First-principles data

| formula | symmetry | system | expt. | theory | remark | result |
|---|---|---|---|---|---|---|
| Sc3TiIr4 intermetallic | #123 | - | - | MACE-MPA-0 (machine-learned potential) | doubtful: it relaxed to a cell whose proportions differ from the given one's by over 8% | bulk elastic modulus 168 GPa |
| TaNi2Cu | I4/mmm | - | - | MACE-MPA-0 (machine-learned potential) | - | min. optical phonon freq. at Γ (imag. as negative) 136.6 1/cm |
| HfZrTa2Ge2 | I4mm | -0.5% uniaxial strain along [110] | - | MACE-MPA-0 (machine-learned potential) | - | total energy per atom referenced to zero strain 0.446 meV per atom; tension-positive uniaxial stress -1.530 GPa |
| LuLiSeTe | #156 | - | - | DFT (PBEsol) | - | formation energy per atom -1.4 eV/atom |
| RhPdZnGa intermetallic | #99 | - | - | PET-OMat-S (machine-learned potential) | - | Hill shear modulus 51.37 GPa; modulus of elasticity (Hill average) 138.6 GPa; C11 194.8 GPa; C12 137.9 GPa; C13 131.3 GPa; C33 190.5 GPa |
| MgZn2O3 (magnesium zinc oxide) | #157 | - | MgZn2O3 (alloy, P63mc): band gap = 3.99 eV (film, optical transmission) | CAM-B3LYP | - | calculated band gap Eg 6.4 eV |
| CuIn2Sn2 intermetallic | #42 | - | - | vdW-DF | - | electronic density of states near the Fermi level (within about 0.4 eV) 0.505 states/eV per atom |
| RbScTe2 (rubidium scandium telluride) | #166 | - | - | DFT (PBEsol) | doubtful | average ε∞ 8.458; n_avg (long-wavelength limit, mean over directions) 2.908 |
| Ti2GeO | R3m | - | - | MACE-MPA-0 (machine-learned potential) | doubtful: it relaxed to a cell whose proportions differ from the given one's by over 8% | Hill shear modulus 53.15 GPa; modulus of elasticity (Hill average) 146.9 GPa; C11 285.9 GPa; C12 168.1 GPa; C13 158.3 GPa; C33 332.1 GPa |
| BaPdGa intermetallic | #187 | - | - | HSE06 hybrid DFT | - | formation energy per atom -0.7 eV/atom |
| Al3Rh2 | P-3m1 | - | - | r2SCAN meta-GGA | - | min. optical phonon freq. at Γ (imag. as negative) 170.8 1/cm |
| BiIn2YSeS3 | #6 | - | - | r2SCAN meta-GGA | without LO-TO splitting | highest Γ-point phonon frequency 252 1/cm |
| 1T-palladium diselenide | - | +1.5% shear deformation between [0001] and [1-100] | unstrained PdSe2 (distorted pyrite-type orthorhombic, Pbca): band gap = 0.4 eV | HISS | - | calculated band gap Eg 0.0 eV |
| cubic diamond (carbon) | - | (110) biaxial strain, ε∥ = +3%, ε⊥ = 0 | unstrained C (diamond, Fd-3m): static permittivity = 5.58 (300 K, 0-3 kHz) | DFT (PBEsol) | - | static εr 6 |
| MgLiVO4 (magnesium lithium vanadium oxide) | #63 | under 2.5 GPa pressure | MgLiVO4 (Cmcm) at ambient pressure: volume = 10.80 Å³/atom (293 K, diffraction) | DFT (PBEsol) | - | mean atomic volume 10 Å^3/atom |
| AuCuGa2O4 | P-6m2 | at 4 GPa | - | HSE06 hybrid DFT | without LO-TO splitting | highest Γ-point phonon frequency 770 1/cm |